DFT results

- Al1 B1 N2 (space group #156): PET-OMat-S+D3(BJ) (machine-learned potential) volume 8.2 Å³ per atom
- ZrSiO4 (space group P2): MACE-MPA-0 (machine-learned potential) volume 19.4 Å³ per atom [expt.: ZrSiO4 (I41/amd): volume = 10.88 Å³/atom (diffraction)]
- Li2NiCuO4 (space group P2/m): PBEsol volume 8.5 Å³ per atom
- Cd1 S5 Zn4 (space group #156), -1% (0001) biaxial strain: SevenNet-l3i5+D3(BJ) (machine-learned potential) volume 20.3 Å³ per atom
- Pt3 Se10 Zr2 (space group #164): GFN1-xTB (tight binding) (remark: doubtful: it relaxed to a cell whose proportions differ from the given one's by over 8%) volume 20.7 Å³ per atom
- AgCu2Al (space group P3m1), at 7.5 GPa: EAM (force field) volume 13.6 Å³ per atom
- Ag4 Al1 Ga7 (space group #38): PET-OMat-S (machine-learned potential) volume 20.1 Å³ per atom
- S1 Se1 Ti2 (space group #44), +1.5% (100) biaxial strain: PBE volume 16.4 Å³ per atom